Sb3AsS6 (space group Pmc21, orthorhombic) was studied in r2SCAN+rVV10, where its E_form equals -0.26 eV/atom.

wurtzite-derived Mg2PN3 was studied in r2SCAN meta-GGA, where its mean atomic volume equals 10.8 Å^3/atom. Experimentally, Mg2PN3 (Cmc21) has a volume of 10.87 Å³/atom (diffraction).